{"compound": "Ga4As3P", "space_group": "P-43m", "method": "HSE06@PBE", "calculated widest band gap in the vicinity of the Fermi level [eV]": 1.592, "calculated HOMO-LUMO energy gap ΔE_HL [eV]": 1.592, "expt.": "Ga4As3P (alloy, F-43m): band gap 1.72 eV (film, photoluminescence)"}
{"compound": "V3Al", "space_group": "Pm-3n", "method": "PBE", "unit-cell parameter a [Å]": 4.817, "expt.": "a = 4.83 Å (X-ray powder diffraction)"}
{"compound": "rhombohedral LaGaO3", "space_group": "R-3c", "system": "(11-20) surface, 8.4 Å film", "method": "PBE", "E_surf [J m⁻²]": 0.88}
{"compound": "Mg6SbAs3", "space_group": "Cm", "system": "neutral vacant Mg site (VMg) (site 1 of 6), supercell size: 30 atoms", "method": "r2SCAN", "remark": "doubtful", "total spin moment per cell [μB]": 0.331, "largest atomic spin magnetic moment [μB]": 0.028}